## ZnBe4Se5 (I-4)
r2SCAN meta-GGA results
ε$_∞$ (r2SCAN): 5.76

## Cu2MgI4 (P-3m1)
r²SCAN+rVV10 results
heat of formation: -0.6 eV/atom

## Hf15WC16 (Im-3m)
r2SCAN meta-GGA results
net magnetization: 0.0 μB per atom

## HfMoSi (No. 62), (112) slab
r2SCAN meta-GGA results
electron work function: 4.3 eV

## Ti$_2$RuO$_6$ (No. 136)
r²SCAN+U results
maximum local magnetic moment: 1.11 μB
saturation magnetization: 0.00 T
ferromagnetic stabilization energy relative to the lowest competing magnetic order: -13 meV per magnetic atom

## Ca$_7$GdF$_{16}$ (No. 187)
r2SCAN meta-GGA results
remark: the magnetic order is undecided
maximum local magnetic moment: 6.40 μB
saturation magnetization: 0.26 T
Fermi-level spin polarization magnitude: 79 %

## NaSnP (P63mc)
HSE06 hybrid DFT results
calculated band gap E$_g$: 1.1 eV
observed: optical gap = 0.95 eV (from a Tauc plot for an indirect gap, at an unstated temperature, by diffuse reflectance)

## Al6As4S3 (Cmc21)
r²SCAN+rVV10 results
modulus of rigidity: 31 GPa
modulus of elasticity in tension: 78 GPa